DFT (LDA) predicts that CsVO3 [Pbcm] has a volume per atom of 17.6 Å³/atom. Experiment gives it a volume of 19.11 Å³/atom (diffraction). PBE0 predicts that Bi2I4O13 [No. 19] (r²SCAN-relaxed geometry) has a calculated energy gap of 5.19 eV. revPBE+D3 predicts that 2-MnP4 [P-1] has a magnetic moment per atom of 0.00 μB per atom. revPBE gives alpha-AgGaO2 [No. 166] a lattice parameter a of 3.060 Å and a c-axis length of 18.917 Å. In the lab, it shows a = 2.989, c = 18.523 Å (3-layer polytype, powder XRD). rVV10 gives Ge a calculated energy gap of 0.00 eV. PET-OMat (a learned potential that was trained on PBE), at its own relaxed structure and not DFT's predicts that H-form P4O10 has a heat of formation of -1.94 eV per atom. In experiments on it, the formation enthalpy is -713.2 kcal/mol (hexagonal (H form), 298 K). r²SCANh gives TbInO3 [P63cm] (remark: 4f levels left out) a calculated energy gap of 3.40 eV. rev-vdW-DF2 gives FeSiO3 [No. 61] (remark: it relaxed far from the starting structure; in its own antiferromagnetic order) a magnetic moment per atom of 0.00 μB per atom. BEEF-vdW gives K4Nb2S11 [No. 29] a lattice parameter a of 13.562 Å, a unit-cell parameter b of 7.582 Å and a c-axis length of 18.501 Å. As measured, K4Nb2S11 (Pca21) has a = 13.107, b = 7.471, c = 17.966 Å (293 K, diffraction, on the paper's own axes). BEEF-vdW gives Ba2YInTe5 [No. 36] a volume per atom of 38.2 Å³/atom. Experimentally, Ba2YInTe5 (Cmc21) has a volume of 35.49 Å³/atom (153 K, diffraction). B3LYP gives xenotime TmPO4 (remark: 4f levels left out) a calculated minimum direct band gap of 8.27 eV. BEEF-vdW predicts that YMnO3 [No. 185] has a lattice parameter a of 6.191 Å and a c-axis length of 11.542 Å. Experimentally, YMnO3 (P63cm) has a = 6.147, c = 11.437 Å (hexagonal ferroelectric, single crystal, 300 K, single-crystal X-ray diffraction). DFT-PBEsol gives Sr2CuO2Cl2 [No. 139] a lattice parameter a of 3.924 Å and a c-axis length of 15.593 Å. Experimentally, it has a = 3.975, c = 15.618 Å (diffraction). revPBE predicts that Tl2CeP2S7 [P21/c] (remark: it relaxed far from the starting structure) has a magnetic moment per atom of 0.08 μB per atom. SCAN gives CsTi3Bi5 [No. 191] a bulk modulus B_0 of 26 GPa. PBE+D3 gives monticellite (CaMgSiO4) a heat of formation of -3.04 eV per atom. Measurements on it find a formation enthalpy of -2262.7 kJ/mol (monticellite, 298.15 K). LAK predicts that ThOSe [No. 129] (r²SCAN-relaxed geometry) has a calculated minimum direct band gap of 1.52 eV. Measurements on it find a band gap of 1.65 eV (single crystal, single-crystal optical absorption). DFT (LDA) gives kesterite Cu2ZnGeS4 [I-4] a heat of formation of -0.51 eV per atom. rVV10 predicts that tetragonal PbWO4 has a volume per atom of 15.5 Å³/atom. Measurements on it find a volume of 15.04 Å³/atom (290 K, diffraction). optB86b-vdW predicts that BeI2 [No. 142] has a heat of formation of -0.57 eV per atom. As measured, BeI2 (phase not stated) has a formation enthalpy of -192.5 kJ/mol (298.15 K). r²SCAN+rVV10 gives zircon-type TbPO4 a highest phonon frequency as q → 0 including the nonanalytic term of 1188 1/cm. rev-vdW-DF2 gives cubic BaSnO3 a longitudinal acoustic velocity (v_L) of 6.19 km/s, a shear-wave speed of 3.67 km/s and a Debye temperature (Θ_D) of 499 K. When it is measured, the longitudinal speed of sound is 6150 m/s (cubic, single crystal, 298 K, flux-grown), the transverse speed of sound is 3333 m/s (cubic, single crystal, 298 K, flux-grown) and the Debye temperature is 522 K (polycrystal, 95% dense, from elastic constants, ultrasonic pulse-echo sound speeds). HSEsol gives Ba2BiFeS5 [No. 62] a spin moment of iron of 3.62 μB. Experiment gives it an ordered moment of 3.78 μB (orthorhombic Pnma, for Fe, neutron powder diffraction). DFT-PBE gives Cs2HgSn3S8 [No. 19] a lattice parameter a of 7.892 Å, a unit-cell parameter b of 13.503 Å and a c-axis length of 18.317 Å. Experiment gives it a = 7.667, b = 12.341, c = 17.901 Å (293 K, diffraction, on the paper's own axes).